First-principles data

| Compound | Symmetry | Theory | Volume per atom [Å^3/atom] | measured |
|---|---|---|---|---|
| cubic platinum digermanide | Fm-3m, #225 | DFT-r2SCAN | 18.2 | PtGe2 (Pnnm): volume = 17.39 Å³/atom (diffraction) |